Experimentally, WSSe (P3m1) has an optical gap of 1.9 eV (film, 1 layer, 0 K, photoluminescence). Within rev-vdW-DF2, a sheet of 2H-WSSe (P63mc) (2 layers) is found to have a computed VBM–CBM gap of 0.99 eV.
the Hf<sub>3</sub>Zr<sub>2</sub>C<sub>5</sub> (010) surface (Immm) (6.9 Å thick film) was studied in SevenNet-l3i5 (machine-learned potential), where its γ<sub>surf</sub> equals 1.93 J m-2.
Experiment gives ZrN (Fm-3m) a work function of 3.9 eV. Within AM05, the cubic zirconium(III) nitride (110) surface (6.4 Å thick film) is found to have a work function of 2.29 eV.
Experimentally, Li (Im-3m) has a volume of 21.61 Å³/atom (293 K, diffraction). Within PET-OMAD-S (machine-learned potential), bcc metallic lithium is found to have a volume of 20.2 Å³/atom.
The neutral oxygen vacancy in LaAgO<sub>2</sub> (R-3m) (supercell size: 28 atoms, reference: pure elements) was studied in SevenNet-l3i5 (machine-learned potential), where its formation energy E<sub>f</sub> equals 3.95 eV.
Within PBE, germanium incorporated on the arsenic sublattice in CuAu-I GaAlAs<sub>2</sub> (1 in every 16 substituted) is found to have a unit-cell edge length a of 4.072 Å, a c of 5.753 Å, a ⟨d⟩ from the doped site to its 4 NNs of 2.467 Å and a volumetric strain based on volume per atom of 0.277 %.
A (001) thin film of calcium dichloride (~10 Å thick, outermost Ca replaced by Mg) was studied in PBEsol, where its average nearest-neighbour interatomic distance equals 2.483 Å, its out-of-plane distance between the outermost atoms equals 8.144 Å and its distance from a substituted site to the nearest host atom in the film equals 2.356 Å.
Within PBE, neutral antisite iridium on the nickel sublattice (site 2 of 3) in Ni<sub>3</sub>IrSi<sub>4</sub> (Pm) (supercell size: 32 atoms, reference: pure elements) (remark: doubtful: it includes the strain energy of another functional's geometry) is found to have a formation energy E<sub>f</sub> of -0.20 eV.